Calculated properties

Cs2LiLaI6 [Fm-3m] by HSE06 => crystallographic density D_x 4.226 g/cc, nearest-neighbor distance averaged over all atoms 3.275 Å, cell length a 12.26 Å, average of the 6 shortest interatomic distances from the La site 3.139 Å; vs measured: Cs2LiLaI6 (elpasolite, Fm-3m): density = 4.3 g/cm³ (approximate value, Ce-doped)
perovskite potassium zinc fluoride, under biaxial strain of -1.2% in the (110) plane by PBEsol => crystallographic density D_x 4.065 g/cc, nearest-neighbor distance averaged over all atoms 2.180 Å, shortest K–X distance (X in the first shell) 2.835 Å, longest K bond length in the first coordination shell 2.901 Å, out-of-plane strain ε_⊥ for the (110) orientation 1.095 %; vs measured: unstrained KZnF3 (perovskite, Pm-3m): density = 4.02 g/cm³
tetragonal La2Au3AlSn4 [P-4m2] by PBEsol => crystallographic density D_x 9.568 g/cc, nearest-neighbor distance averaged over all atoms 2.838 Å, cell length a 4.577 Å, c 11.36 Å, average distance from the Au site to its first coordination shell 2.740 Å
tetragonal PtPdFe3 [I4mm] by PBEsol => crystallographic density D_x 12.16 g/cc, nearest-neighbor distance averaged over all atoms 2.488 Å, cell length a 2.827 Å, c 16.03 Å, average of the 12 shortest interatomic distances from the Fe site 2.593 Å
tetragonal LaOs2Ge2 [I4/mmm] by PBEsol => crystallographic density D_x 11.98 g/cc, nearest-neighbor distance averaged over all atoms 2.619 Å, cell length a 4.248 Å, c 10.21 Å, average of the 16 shortest interatomic distances from the La site 3.302 Å
monoclinic C3H9ClGe [P21/m] by HSE06+D3 => crystallographic density D_x 1.589 g/cc, nearest-neighbor distance averaged over all atoms 1.230 Å, cell length a 6.267 Å, lattice constant b 7.694 Å, c 6.642 Å, β (conventional cell) 91.05 degrees
monoclinic PbSn4MgSe6 [P2/m] by r2SCAN => crystallographic density D_x 6.106 g/cc, nearest-neighbor distance averaged over all atoms 2.898 Å, cell length a 7.374 Å, lattice constant b 4.224 Å, c 10.30 Å, β (conventional cell) 90.41 degrees
tetragonal lutetium oxyiodide [P4/nmm] by rVV10 => crystallographic density D_x 7.582 g/cc, nearest-neighbor distance averaged over all atoms 2.600 Å, cell length a 3.890 Å, c 9.201 Å, average of the 4 shortest interatomic distances from the Lu site 2.225 Å; vs measured: a = 3.858, c = 9.189 Å (293 K, diffraction)
tetragonal ZrAu5Ag2 [I4/mmm] by r2SCAN => crystallographic density D_x 14.92 g/cc, nearest-neighbor distance averaged over all atoms 2.889 Å, cell length a 4.292 Å, c 15.62 Å, average of the 12 shortest interatomic distances from the Au site 2.945 Å
orthorhombic Ta3Nb2Al6 [Cmmm] by r2SCAN => crystallographic density D_x 8.157 g/cc, nearest-neighbor distance averaged over all atoms 2.654 Å, cell length a 4.436 Å, lattice constant b 28.53 Å, c 2.865 Å, average of the 13 shortest interatomic distances from the Nb site 2.923 Å
monoclinic Y5InN6 [P2/m] by r2SCAN => crystallographic density D_x 6.202 g/cc, nearest-neighbor distance averaged over all atoms 2.412 Å, cell length a 5.961 Å, lattice constant b 3.443 Å, c 8.393 Å, β (conventional cell) 90.51 degrees
orthorhombic ordered Cd0.2Mg0.8S0.4Se0.6 [Imm2] by r2SCAN => crystallographic density D_x 3.352 g/cc, nearest-neighbor distance averaged over all atoms 2.517 Å, cell length a 4.155 Å, lattice constant b 4.163 Å, c 29.25 Å, average of the 4 shortest interatomic distances from the Mg site 2.530 Å
trigonal IrAgCu2Ga4 [P3m1] by r2SCAN => crystallographic density D_x 9.570 g/cc, nearest-neighbor distance averaged over all atoms 2.535 Å, cell length a 4.223 Å, c 7.932 Å, average distance from the Ga site to its first coordination shell 2.828 Å
trigonal Ti3Mo3CN5 [P3m1] by r2SCAN => crystallographic density D_x 7.182 g/cc, nearest-neighbor distance averaged over all atoms 2.122 Å, cell length a 2.976 Å, c 15.48 Å, average of the 6 shortest interatomic distances from the Mo site 2.185 Å
IrMn7 [Fm-3m], -1% uniaxial strain along [001] by PBEsol => crystallographic density D_x 11.00 g/cc, nearest-neighbor distance averaged over all atoms 2.482 Å, shortest Ir–X distance (X in the first shell) 2.482 Å, longest Ir bond length in the first coordination shell 2.499 Å, average strain perpendicular to the loading direction 0.362 %
tetragonal SrAg4Sb4 [I4/m] by PBEsol => crystallographic density D_x 6.760 g/cc, nearest-neighbor distance averaged over all atoms 2.721 Å, cell length a 9.656 Å, c 5.302 Å, average of the 4 shortest interatomic distances from the Ag site 2.743 Å
tetragonal Zr5PtFe4 [P4/mmm], opposite spins on successive (110) layers by PBEsol => crystallographic density D_x 9.178 g/cc, nearest-neighbor distance averaged over all atoms 2.724 Å
tetragonal La2Pd4GeSb3 [P-4m2] by r2SCAN => crystallographic density D_x 8.585 g/cc, nearest-neighbor distance averaged over all atoms 2.795 Å, cell length a 4.592 Å, c 10.47 Å, average distance from the Pd site to its first coordination shell 2.642 Å
SrCaAu4Sn4 [P4mm] by PBEsol => crystallographic density D_x 9.562 g/cc, nearest-neighbor distance averaged over all atoms 2.850 Å, cell length a 4.586 Å, c 11.48 Å, average of the 17 shortest interatomic distances from the Ca site 3.610 Å
monoclinic zinc metagermanate [P21/m] by HSE06+D3 => crystallographic density D_x 5.032 g/cc, nearest-neighbor distance averaged over all atoms 1.790 Å, cell length a 5.539 Å, lattice constant b 2.993 Å, c 7.485 Å, β (conventional cell) 98.36 degrees
monoclinic Zn2Zr3O8 [C2/m] by r2SCAN => crystallographic density D_x 5.306 g/cc, nearest-neighbor distance averaged over all atoms 2.043 Å, cell length a 9.751 Å, lattice constant b 6.281 Å, c 5.513 Å, β (conventional cell) 99.28 degrees
SrCu2GeSe4 [P3221] by r2SCAN => crystallographic density D_x 5.192 g/cc, nearest-neighbor distance averaged over all atoms 2.491 Å, cell length a 6.455 Å, c 16.04 Å, average of the 3 shortest interatomic distances from the Se site 2.410 Å; vs measured: SrCu2GeSe4 (orthorhombic, Ama2): density = 5.279 g/cm³ (single crystal, from X-ray cell)
tetragonal Pb2CuFeO3S [P4/nmm] by PBEsol => crystallographic density D_x 8.676 g/cc, nearest-neighbor distance averaged over all atoms 2.188 Å, cell length a 3.847 Å, c 15.87 Å, average distance from the Pb site to its first coordination shell 2.674 Å
HfZrSnS6 [R-3] by r²SCAN+D3(BJ) => crystallographic density D_x 4.709 g/cc, nearest-neighbor distance averaged over all atoms 2.553 Å, cell length a 6.330 Å, c 35.41 Å, average of the 3 shortest interatomic distances from the S site 2.559 Å